LiFeO2 [I-42d]
functional: PBE
calculated least direct gap: 1.57 eV

CsFeO2 [P41212]
functional: r²SCAN
volume: 19 Å³/atom

Ga₃K [I4̄m2]
functional: PBE
volume: 25 Å³/atom
observed: volume = 24.30 Å³/atom (diffraction)

BCaN [Cmcm]
functional: r²SCAN
net magnetic moment: 0.0 μB/atom

Al₂BeMg [Cmcm]
functional: r²SCAN
shear modulus: 46 GPa
Young's modulus: 116 GPa

BrLiO₂Pb₂ [Pmmn]
functional: r²SCAN
net magnetic moment: 0.0 μB/atom

AgF₆FeK₂ [Fm3̄m]
functional: r²SCAN
density: 3.76 g/cm³
energy above competing phases: 17 meV/atom
cohesive energy: 3.99 eV/atom

ThNi2Si [R-3m]
functional: r²SCAN
density: 9.47 g/cm³
energy above competing phases: 12 meV/atom
cohesive energy: 5.69 eV/atom
states at Fermi level: 0.87 per eV per atom